First-principles data

formula, space group, case, method, remark, result, measured
simple cubic germanium, -, -, WC, -, "near-Fermi-level density of states (DOS, window half-width ≈ 0.2 eV) 0.472 states/eV per atom; mean carrier speed at the Fermi energy 14.19 10⁵ m/s", -
Cu1 Li2 Ti1, P4/mmm, pressurized to 16 GPa, DFT-PBE, doubtful, "near-Fermi-level density of states (DOS, window half-width ≈ 0.2 eV) 1.123 states/eV per atom; mean carrier speed at the Fermi energy 2.566 10⁵ m/s; spin polarization near E_F 15.86 %; largest single-site spin moment (m_max) 0.172 μB", -
TiVO4, I-4m2, -, revTPSS, -, "near-Fermi-level density of states (DOS, window half-width ≈ 0.2 eV) 0.529 states/eV per atom; spin polarization near E_F 98.68 %; largest single-site spin moment (m_max) 1.002 μB", -
Nb2 Re1 V1, P2/m, -, BLYP, -, "near-Fermi-level density of states (DOS, window half-width ≈ 0.2 eV) 0.721 states/eV per atom; mean carrier speed at the Fermi energy 5.311 10⁵ m/s", -
W₂C (tungsten semicarbide), Pnnm, -, DFT-PBEsol, -, "near-Fermi-level density of states (DOS, window half-width ≈ 0.2 eV) 0.500 states/eV per atom; shear modulus (VRH average) 182.3 GPa; Hill Young's modulus E_H 467.2 GPa; relative energy vs. the Pbcn polymorph 4.82 meV atom⁻¹; ν_H 0.281; polycrystalline longitudinal sound velocity 5.918 km s⁻¹", W2C (P-31m): Poisson's ratio 0.286 (polycrystal); W2C (phase not stated): Young's modulus 420 GPa (293 K)
Nb1 O4 W1, Cmmm, -, DFT-PBE, -, "near-Fermi-level density of states (DOS, window half-width ≈ 0.2 eV) 0.500 states/eV per atom", -
Cu4 Ni2 Pt1, R3m, under uniaxial strain of +2% in the [0001] direction, DFT-PBEsol, -, "near-Fermi-level density of states (DOS, window half-width ≈ 0.2 eV) 0.677 states/eV per atom", -
Ca1 Pb1 Pd2 Zr1, Cmmm, pressurized to 2 GPa, DFT-PBEsol, -, "near-Fermi-level density of states (DOS, window half-width ≈ 0.2 eV) 0.505 states/eV per atom", -
O4 Ti1 W1, I4̄m2, pressurized to 5 GPa, optB88-vdW, -, "near-Fermi-level density of states (DOS, window half-width ≈ 0.2 eV) 0.277 states/eV per atom", -
Mo1 Se4 Ta1, -, 2D sheet, DFT-PBEsol, -, "near-Fermi-level density of states (DOS, window half-width ≈ 0.2 eV) 0.601 states/eV per atom", -
CrNbO4, Cmmm, -, DFT-PBEsol, -, "near-Fermi-level density of states (DOS, window half-width ≈ 0.2 eV) 0.195 states/eV per atom; spin polarization near E_F 83.36 %; largest single-site spin moment (m_max) 2.677 μB", -
Sb2 Se2 Sn1 Te2, R3̄m, biaxially strained by -0.8% in the (0001) plane, DFT (LDA), -, "near-Fermi-level density of states (DOS, window half-width ≈ 0.2 eV) 0.245 states/eV per atom; ΔE vs. the undeformed cell 0.666 meV atom⁻¹; ⟨σ_∥⟩ (tension positive) -0.479 GPa", -
MoWN2, P-3m1, -, DFT-PBE, -, "near-Fermi-level density of states (DOS, window half-width ≈ 0.2 eV) 0.450 states/eV per atom; mean carrier speed at the Fermi energy 7.200 10⁵ m/s", -
N3 Nb2 Ta1, P6̄m2, biaxially strained by +1.5% in the (0001) plane, DFT-r2SCAN, -, "near-Fermi-level density of states (DOS, window half-width ≈ 0.2 eV) 0.070 states/eV per atom; ΔE vs. the undeformed cell 11.64 meV atom⁻¹; ⟨σ_∥⟩ (tension positive) 11.19 GPa", -
ordered Ti₀.₅Zr₀.₅N, P4/mmm, -, WC, -, "near-Fermi-level density of states (DOS, window half-width ≈ 0.2 eV) 0.404 states/eV per atom; mean carrier speed at the Fermi energy 7.487 10⁵ m/s", -
MnAl (manganese aluminum), Pm3̄m, same cell size and shape as MnPt, DFT-PBEsol, doubtful, "near-Fermi-level density of states (DOS, window half-width ≈ 0.2 eV) 1.006 states/eV per atom; mean carrier speed at the Fermi energy 2.928 10⁵ m/s; spin polarization near E_F -21.19 %", -
C1 Cr1 Hf1 N1, P3m1, -, DFT-r2SCAN, -, "near-Fermi-level density of states (DOS, window half-width ≈ 0.2 eV) 0.405 states/eV per atom; mean carrier speed at the Fermi energy 3.126 10⁵ m/s", -
InBiS2, P-6m2, at 6 GPa, DFT-PBEsol, -, "near-Fermi-level density of states (DOS, window half-width ≈ 0.2 eV) 0.280 states/eV per atom; mean carrier speed at the Fermi energy 5.061 10⁵ m/s", -
cubic zirconium monocarbide, -, -, DFT (LDA), -, "near-Fermi-level density of states (DOS, window half-width ≈ 0.2 eV) 0.150 states/eV per atom", -
NiCuAl3, P3m1, -, WC, -, "near-Fermi-level density of states (DOS, window half-width ≈ 0.2 eV) 0.202 states/eV per atom", -
Ag2 Sc1, P6/mmm, pressurized to 3 GPa, AM05, -, "near-Fermi-level density of states (DOS, window half-width ≈ 0.2 eV) 0.930 states/eV per atom; mean carrier speed at the Fermi energy 4.140 10⁵ m/s", -
Hf1 Sn1 Te8 Zr2, -, "2D sheet, in-plane ε_xx = ε_yy = -1.6%", DFT-PBE, doubtful, "near-Fermi-level density of states (DOS, window half-width ≈ 0.2 eV) 0.304 states/eV per atom", -
Br2 N2 Nb1 Ti1, P6̄m2, -, DFT-PBE, -, "near-Fermi-level density of states (DOS, window half-width ≈ 0.2 eV) 0.406 states/eV per atom", -
SnGe, Pmm2, -2% uniaxial strain along [010], LDA+SOC, doubtful, "near-Fermi-level density of states (DOS, window half-width ≈ 0.2 eV) 0.109 states/eV per atom", -
Co2 Fe1 Pd1, P4mm, biaxially strained by +3.6% in the (110) plane, DFT-PBEsol, -, "near-Fermi-level density of states (DOS, window half-width ≈ 0.2 eV) 0.881 states/eV per atom; mean carrier speed at the Fermi energy 3.308 10⁵ m/s; spin polarization near E_F -61.81 %; largest single-site spin moment (m_max) 2.855 μB", -
ordered W₀.₅Mo₀.₅Co₃, P4/mmm, -, DFT-PBE, -, "near-Fermi-level density of states (DOS, window half-width ≈ 0.2 eV) 0.677 states/eV per atom; spin polarization near E_F -16.55 %; largest single-site spin moment (m_max) 0.341 μB", -
Nb1 Te4 W1, -, 2D sheet, DFT-PBE, -, "near-Fermi-level density of states (DOS, window half-width ≈ 0.2 eV) 0.636 states/eV per atom", -
Hf3TaS3Se5, -, sheet, DFT-r2SCAN, -, "near-Fermi-level density of states (DOS, window half-width ≈ 0.2 eV) 0.274 states/eV per atom", -
C3 Ge1 Si3 Sn1, P3m1, -, PBEsol+D3, -, "near-Fermi-level density of states (DOS, window half-width ≈ 0.2 eV) 0.156 states/eV per atom", -
CaCdSn, P-62m, -, DFT (LDA), -, "near-Fermi-level density of states (DOS, window half-width ≈ 0.2 eV) 0.133 states/eV per atom", -
Mo1 Re1 S4, -, "2D sheet, in-plane ε_xx = ε_yy = +0.8%", LDA+SOC, "doubtful: the average over energy may be far from the value at the Fermi level itself, and can even change the other way", "near-Fermi-level density of states (DOS, window half-width ≈ 0.2 eV) 0.573 states/eV per atom", -
Sb2 Si1 Sr1, P3m1, -, DFT-PBE, -, "near-Fermi-level density of states (DOS, window half-width ≈ 0.2 eV) 0.892 states/eV per atom; mean carrier speed at the Fermi energy 2.614 10⁵ m/s", -